Task: estimate the MACE-MPA-0 (machine-learned potential) result for orthorhombic TiSiO$_4$ (titanium orthosilicate) (space group Pmn2$_1$, no. 31).
Answer: B$_0$ 237 GPa

Q: What does DFT-PBE give for trigonal GaAlBAs$_3$ (space group P3m1, no. 156)?
A: The B$_0$ is 75 GPa.

Task: estimate the PET-OMat-S (machine-learned potential) result for Ba3SrSi8 (space group R32).
Answer: B$_0$ 51 GPa

Task: estimate the PET-OMat-S (machine-learned potential) result for monoclinic scandium indium yttrium nitride Sc$_2$InYN$_4$ (space group P2/m, no. 10).
Answer: B$_0$ 173 GPa

Task: estimate the PET-OMat-S+D3(BJ) (machine-learned potential) result for rhombohedral BiSbSe$_2$Te (space group R3m, no. 160).
Answer: B$_0$ 31 GPa
In experiments on BiSbSe2Te (alloy, R-3m), the bulk modulus is 46.5 GPa (high-pressure X-ray diffraction).

Q: What does SevenNet-0 (machine-learned potential) give for BiGaO3 (space group P63/mmc)?
A: The B$_0$ is 143 GPa.

Q: What does DFT-PBEsol give for trigonal aluminum gallium nitride AlGa$_2$N$_3$ (space group P3m1, no. 156)?
A: The B$_0$ is 193 GPa.

Q: What does MACE-MPA-0 (machine-learned potential) give for rhombohedral molybdenum zirconium titanium nitride Mo$_2$Zr$_2$TiN$_5$ (space group R$\bar{3}$m, no. 166)?
A: The B$_0$ is 245 GPa.

Task: estimate the DFT-PBEsol result for cubic lead strontium titanium oxide PbSrTi$_2$O$_6$ (space group Fm$\bar{3}$m, no. 225).
Answer: B$_0$ 188 GPa

Q: What does DFT-PBE give for orthorhombic barium calcium titanium oxide BaCa$_2$Ti$_3$O$_9$ (space group Cmmm, no. 65)?
A: The B$_0$ is 169 GPa.

Task: estimate the LAK result for cubic tin zirconium oxide SnZrO$_3$ (space group Pm$\bar{3}$m, no. 221).
Answer: B$_0$ 160 GPa

Task: estimate the DFT-PBE result for CSi2 (space group P-3m1).
Answer: B$_0$ 121 GPa

Task: estimate the DFT-PBE result for Ni (space group Fm-3m).
Answer: B$_0$ 192 GPa
Measurements on it find a bulk modulus of 187.6 GPa (0 K).

Task: estimate the GFN1-xTB (tight binding) result for SiGe (space group C2/m).
Answer: B$_0$ 77 GPa

Q: What does SevenNet-0 (machine-learned potential) give for YIr (space group Pm-3m) (on the lattice of LuIr)?
A: The B$_0$ is 178 GPa.

Q: What does SevenNet-0+D3(BJ) (machine-learned potential) give for hexagonal InS (indium(II) sulfide) (space group P6$_3$/mmc, no. 194)?
A: The B$_0$ is 38 GPa.